Volume: theory against experiment

URu4B4 (I41/acd): calculated: DFT-r2SCAN 11.64 Å³/atom | lab: 11.58 Å³/atom (diffraction)
C2H8NNaO6P2 (P-1): calculated: r2SCAN+rVV10 9.26 Å³/atom | lab: 9.62 Å³/atom (298 K, diffraction)
Mo2FeB2 (P4/mbm): calculated: DFT (LDA) 9.99 Å³/atom; DFT-PBE 10.51 Å³/atom; DFT-PBEsol 10.22 Å³/atom; SevenNet-0 (machine-learned potential) 10.54 Å³/atom; DFT-r2SCAN 10.52 Å³/atom | lab: 10.60 Å³/atom (diffraction)
C6H14Cl2N8Sn (P21/c): calculated: r2SCAN+rVV10 10.58 Å³/atom | lab: 11.27 Å³/atom (293 K, diffraction)
KCd(NO2)3 (R3): calculated: DFT-r2SCAN 13.65 Å³/atom; DFT-PBEsol 13.71 Å³/atom; SevenNet-l3i5 (machine-learned potential) 14.72 Å³/atom; CAM-B3LYP 13.96 Å³/atom; r2SCAN+rVV10 13.26 Å³/atom | lab: 13.80 Å³/atom (diffraction)
C26H6F4N4S4 (P-1): calculated: r2SCAN+rVV10 12.1 Å³/atom | lab: 12.83 Å³/atom (298 K, diffraction)
BiMg2O2(PO4) (Pnma): calculated: DFT-r2SCAN 12.28 Å³/atom | lab: 12.25 Å³/atom (diffraction)
BaGaSiH (P3m1): calculated: DFT (LDA) 19.39 Å³/atom; DFT-PBE 20.96 Å³/atom; DFT-HSE06 20.7 Å³/atom; DFT-r2SCAN 20.76 Å³/atom; DFT-PBEsol 19.89 Å³/atom | lab: 21.11 Å³/atom (diffraction)
AgMo3O6(PO4)2 (P21/m): calculated: r2SCAN+U 12.84 Å³/atom | lab: 12.81 Å³/atom (diffraction)
Bi2O(SO4)2 (P-1): calculated: DFT-r2SCAN 13.7 Å³/atom | lab: 13.49 Å³/atom (diffraction)
quadruple perovskite NdCu3Ru4O12: calculated: DFT-r2SCAN 10.36 Å³/atom; r2SCAN+U 10.47 Å³/atom | lab: 10.36 Å³/atom (diffraction)
BaAl2Ge2 (I4/mmm): calculated: r2SCAN+rVV10 23.45 Å³/atom; DFT-PBEsol 22.54 Å³/atom; DFT-PBE 23.8 Å³/atom; MACE-MPA-0 (machine-learned potential) 24.23 Å³/atom; DFT-r2SCAN 23.79 Å³/atom | lab: 23.56 Å³/atom (diffraction)